Computed values

Q: What does DD-PBE0 give for In2Al2AsSb3 in P-4m2?
A: The theoretical smallest direct gap is 0.688 eV.

Task: estimate the HSE06 result for orthorhombic TlAgTe in Pnma.
Answer: theoretical smallest direct gap 1.207 eV

Q: What does SCAN+rVV10 give for tetragonal CdCaO₂ in P4/mmm?
A: The theoretical smallest direct gap is 1.704 eV.
In the lab, Cd0.5Ca0.5O (alloy, Fm-3m) shows an optical gap of 2.83 eV.

Task: estimate the B3PW91 result for cassiterite (SnO₂).
Answer: theoretical smallest direct gap 3.004 eV
Experimentally, it has a band gap of 3.6 eV (tetragonal).